DFT results

TaMo3Ni2 (space group Fmm2, #42) / HSE / calculated band gap Eg 0.00 eV
ordered Lu2P0.5As0.5Bi (space group P2/m, #10) / GGA-PBEsol / density of states N(E) averaged over approximately EF ± 0.2 eV 0.233 states/eV per atom / Hill shear modulus 43.83 GPa / Hill-averaged Young's modulus 110.1 GPa / Voigt-Reuss-Hill Poisson ratio ν_VRH 0.256 / polycrystalline P-wave velocity 3.603 km/s / speed of sound (shear waves, polycrystal) 2.062 km/s
Pd2Al (space group C2/m, #12) / rVV10 / calculated band gap Eg 0.00 eV
SrHfSb (space group I4/mmm) / MACE-MPA-0 (machine-learned potential) / Hill shear modulus 24.70 GPa / Hill-averaged Young's modulus 63.63 GPa / single-crystal elastic constant C11 79.02 GPa / single-crystal elastic constant C12 53.90 GPa / single-crystal elastic constant C13 33.25 GPa / single-crystal elastic constant C33 62.50 GPa
cubic Hf3N4 (space group I-43d), -3% uniaxial strain along [110] / GW (G₀W₀@r2SCAN) / calculated band gap Eg 1.55 eV [lab value: unstrained Hf3N4 (I-43d): band gap = 1.8 eV (at an unstated temperature, by x-ray absorption and emission)]
ScAlNAs (space group R3m, #160), on the lattice of GaAlNAs / r²SCAN / calculated band gap Eg 0.00 eV
BiSeO (space group I4/mmm, #139), +2% uniaxial strain along [001] / r2SCAN0 / calculated band gap Eg 2.04 eV
ordered Hf0.5Ti0.5GeO4 (space group I-4, #82), at 4 GPa / GGA-PBEsol (remark: without LO-TO splitting) / highest phonon wavenumber at q = 0 (without LO–TO splitting) 793 cm⁻¹
Na2TaBiO6 (space group R3, #146), at 4 GPa / r²SCAN / calculated minimum vertical band gap 2.364 eV
ordered Sn0.25Si0.25Ge0.5 (space group P-4m2, #115), -2.25% biaxial strain in the (001) plane, other dimensions held / SCAN / calculated band gap Eg 0.30 eV
SnTl2Se2O8 (space group R-3m) / HSE / calculated minimum vertical band gap 4.373 eV
SrIn5 (space group P6/mmm, #191) / optB86b-vdW / density of states N(E) averaged over approximately EF ± 0.2 eV 0.474 states/eV per atom
BaYSe2F (space group P4/mmm, #123) / GGA-PBEsol (remark: without LO-TO splitting) / highest phonon wavenumber at q = 0 (without LO–TO splitting) 431 cm⁻¹
VIr3 (space group P6_3/mmc, #194) / r²SCAN / average volume per atom 13.8 Å3/atom [lab value: VIr3 (Pm-3m): volume = 13.83 Å³/atom (diffraction)]
ordered Sc0.5Ga0.25Al0.25N (space group P4/mmm, #123), at 3 GPa / GGA-PBEsol / average volume per atom 10.1 Å3/atom
Ga2NAs (space group Pmc2_1, #26) / GAM / average volume per atom 17.8 Å3/atom
CsAsS2 (space group R-3m) / GGA-PBEsol / average volume per atom 24.9 Å3/atom
Y2In2Se5S (space group Cm), -4.5% uniaxial strain along [001], other dimensions held / r2SCAN+D3(BJ) / average nearest-neighbour interatomic distance 2.610 Å / shortest Se–neighbor distance in the first coordination shell 2.518 Å / longest Se bond length in the first coordination shell 2.748 Å
LaRhAl4Si2 (space group P4/mmm, #123) / PET-OMAD-S (machine-learned potential) / compression modulus 96 GPa
LuScTe2BrCl (space group Pmm2), +3% biaxial strain in the (001) plane, other dimensions held / r2SCAN+D3(BJ) / strain energy 16.76 meV/atom / average of the two in-plane principal stresses (tension taken as positive) 2.694 GPa
Nb4B2SnSe (space group P-6m2, #187), on the lattice of Nb4B2SnS / GGA-PBEsol / lowest optical phonon frequency at Γ (imaginary shown as negative) 99.11 cm⁻¹
YAg2In4 (space group P4/mmm, #123) / PET-MAD-S 1.6 (machine-learned potential) / Hill shear modulus 26.24 GPa / Hill-averaged Young's modulus 68.66 GPa / single-crystal elastic constant C11 93.98 GPa / single-crystal elastic constant C12 31.30 GPa / single-crystal elastic constant C13 49.08 GPa / single-crystal elastic constant C33 93.55 GPa
TiP4 (space group C2/m, #12) / GGA-PBEsol / polycrystalline P-wave velocity 7.736 km/s / speed of sound (shear waves, polycrystal) 4.528 km/s / elastic Debye temperature θD 587.9 K
CaHgAsCl (space group R-3m, #166) / LDA / single-crystal elastic constant C44 16.36 GPa / Voigt-Reuss-Hill Poisson ratio ν_VRH 0.354
ordered In0.5Al0.5P0.5As0.5 (space group P3m1, #156), +1.5% shear strain between [1-100] and [0001] / PET-MAD-S 1.6 (machine-learned potential) / strain energy 0.400 meV/atom / shear component of the stress tensor 0.389 GPa
AlBAsSb (space group Pmm2, #25) / GGA-PBEsol / lowest optical phonon frequency at Γ (imaginary shown as negative) 66.31 cm⁻¹ / average lattice thermal conductivity at 300 K 41.17 W/m-K / κl,avg (300 K, no isotope scattering) 42.30 W/m-K
InGe2 (space group C2/m, #12) / GGA-PBEsol / density of states N(E) averaged over approximately EF ± 0.2 eV 0.461 states/eV per atom / Fermi-surface average of vF 11.47 10⁵ m/s
InGaS3 (space group Cmc2_1, #36) / HSE06+D3(BJ) / lowest optical phonon frequency at Γ (imaginary shown as negative) 44.69 cm⁻¹
Cd4SnTe5 (space group I4/mmm, #139) / PET-OMat-S (machine-learned potential) / Hill shear modulus 20.38 GPa / Hill-averaged Young's modulus 52.92 GPa / single-crystal elastic constant C11 68.22 GPa / single-crystal elastic constant C12 34.20 GPa / single-crystal elastic constant C13 27.42 GPa / single-crystal elastic constant C33 78.41 GPa
Ti2NiAu (space group P4mm, #99), +1.2% biaxial strain in the (100) plane / r²SCAN / average volume per atom 15.2 Å3/atom
hexagonal MoP, +1% biaxial strain in the (0001) plane / r²SCAN / density of states N(E) averaged over approximately EF ± 0.2 eV 0.403 states/eV per atom / Fermi-surface average of vF 6.027 10⁵ m/s / free-carrier plasma energy averaged over all directions 5.378 eV / intraband plasma energy for polarisation parallel to the basal plane 5.111 eV / unscreened plasma frequency along c 5.877 eV / orientation-averaged ρλ product 11.51 10⁻¹⁶ Ω m²
ZrNbCSn (space group P-3m1, #164) / PET-MAD-S 1.6 (machine-learned potential) / formation energy per atom -0.71 eV/atom